Benchmark for antiperovskite Mn3PtN (Pm-3m)

Volume
- expt.: 12.53 Å³/atom (diffraction)
- calculated, r2SCAN meta-GGA: 12.7 Å³/atom
- calculated, DFT (PBE): 11.97 Å³/atom